Calculated properties

Calculations on SnTi₄C₂Se in P-6m2 with optB86b-vdW yield an E_form of -0.99 eV atom⁻¹.
Calculations on CuYMgAsP in Cm with MS-PBEl yield a V/N of 20.0 A^3/atom.
Calculations on CsAg2Cl3 in Immm (on the lattice of RbAg2Cl3) with r²SCAN yield a calculated minimum direct band gap of 2.733 eV.
With HSE06, we obtain for CsS in P-6m2 a V/N of 40.4 A^3/atom. In experiments on CsS (Immm), the volume is 43.97 Å³/atom (diffraction).
Calculations on TiYGe in P4/nmm with r²SCAN yield a V/N of 21.0 A^3/atom. In the lab, it shows a volume of 20.85 Å³/atom (diffraction).
Calculations on CdFr₂H₄ in I4/mmm (+5.4% shear strain between [001] and [110]) with HSE06 (remark: without LO-TO splitting) yield an ω_max(Γ) of 1075 cm^-1.
With PBEsol, we obtain for WCaSe₂O₂ in I4₁ (remark: doubtful) an ε_∞ (isotropic average) of 9.821 and a direction-averaged n(0) of 3.134.
Calculations on W₃Ta₂V in P4/mmm with PBEsol yield an electron-phonon resistivity at 300 K of 7.3 uOhm cm.
With r²SCAN, we obtain for TlCs₄Cl₅ in I4 (remark: doubtful) a harmonic average of the effective mass of holes over crystal directions of 2.237 m_0.
Calculations on HfSn3Zr4N2 in Fmmm with PBEsol yield an elastic-constant Debye temperature T_D of 318.0 K.
With Stillinger-Weber (force field), we obtain for HgCd₃STe₃ in P3m1 (-1% uniaxial strain along [11-20]) a V/N of 31.3 A^3/atom.
With PBEsol, we obtain for TaNO in C2/m (-2.4% biaxial strain in the (100) plane) a V/N of 13.1 A^3/atom. As measured, unstrained TaNO (C2/m) has a volume of 13.51 Å³/atom (diffraction).